Calculated properties

| Formula | Symmetry | Case | observed | Functional | Remark | Top optical phonon [cm-1] |
|---|---|---|---|---|---|---|
| Ag2PdSn | Pm | - | - | SevenNet-0 (machine-learned potential) | without LO-TO splitting | 151 |
| tetragonal gallium aluminum phosphide Ga$_2$Al$_3$P$_5$ | #119 | at 4.5 GPa | - | DFT-PBE | without LO-TO splitting | 482 |
| orthorhombic intermetallic FePtPdNi | #47 | - | - | EAM (force field) | without LO-TO splitting | 254 |
| ZnSnO2 | P4mm | - | - | DFT (LDA) | without LO-TO splitting | 548 |
| trigonal sodium palladium carbide Na$_2$PdC$_2$ | #164 | +2% biaxial strain in the (0001) plane | unstrained Na2PdC2 (P-3m1): highest zone-centre phonon 1862 cm⁻¹ (powder, Raman) | DFT-PBEsol | without LO-TO splitting | 1842 |
| trigonal hafnium(IV) telluride | #164 | - | - | DFT (LDA) | without LO-TO splitting | 187 |
| hexagonal titanium(II) sulfide | #194 | +3% uniaxial strain along [11-20] | - | SevenNet-0 (machine-learned potential) | without LO-TO splitting | 379 |
| rhombohedral Al$_2$NP | #160 | +1.5% biaxial strain in the (0001) plane | - | MACE-MPA-0 (machine-learned potential) | without LO-TO splitting | 642 |
| cubic titanium disilicide | #225 | - | - | PET-OMat-S (machine-learned potential) | without LO-TO splitting | 308 |
| galena (lead sulphide) | - | +1% biaxial strain in the (001) plane | unstrained PbS (Fm-3m): highest zone-centre phonon 65 cm⁻¹ (at 300 K) | DFT-PBE | without LO-TO splitting | 52 |
| 1T-tantalum(IV) sulfide | #164 | +0.5% uniaxial strain along [1-100] | unstrained TaS2 (2H, P63/mmc): highest zone-centre phonon 400 cm⁻¹ (Raman spectroscopy) | DFT (LDA) | without LO-TO splitting | 382 |
| rhombohedral intermetallic NiAgAl$_2$ | #166 | - | - | EAM (force field) | doubtful: it relaxed to a cell whose proportions differ from the given one's by over 8%; without LO-TO splitting | 279 |
| Mg6SSe4Te | P3m1 | - | - | PET-OMat-S (machine-learned potential) | without LO-TO splitting | 359 |
| SnSi5 | Imm2 | -3% biaxial strain in the (001) plane | - | GFN1-xTB (tight binding) | without LO-TO splitting | 499 |
| rhombohedral indium aluminum oxide In$_3$AlO$_6$ | #146 | - | - | MACE-MPA-0 (machine-learned potential) | without LO-TO splitting | 607 |
| orthorhombic SrCaAsBr | #25 | on the lattice of SrCaAsI | - | rev-vdW-DF2 | without LO-TO splitting | 214 |
| tetragonal In$_2$AsSb | #115 | - | - | DFT-PBE | without LO-TO splitting | 186 |
| monoclinic rubidium magnesium scandium arsenide RbMg$_4$ScAs$_4$ | #10 | - | - | PET-OMat-S (machine-learned potential) | without LO-TO splitting | 306 |
| AgInS2 | R-3m | - | - | DFT-PBE | without LO-TO splitting | 252 |
| orthorhombic Ga$_5$P$_4$As | #44 | - | - | SevenNet-l3i5 (machine-learned potential) | without LO-TO splitting | 328 |
| monoclinic intermetallic Ta$_3$Ir$_2$Co$_6$Al | #8 | - | - | PET-OMat-S (machine-learned potential) | without LO-TO splitting | 360 |
| molybdenum tungsten telluride MoWTe$_4$ | - | freestanding sheet | - | DFT (LDA) | without LO-TO splitting | 291 |
| cubic ruthenium silicide RuSi$_2$ | #225 | on the lattice of NiSi2 | - | vdW-DF-cx | without LO-TO splitting | 357 |
| trigonal Cd$_5$ZnS$_5$Se | #156 | - | - | PET-OMAD-S (machine-learned potential) | without LO-TO splitting | 300 |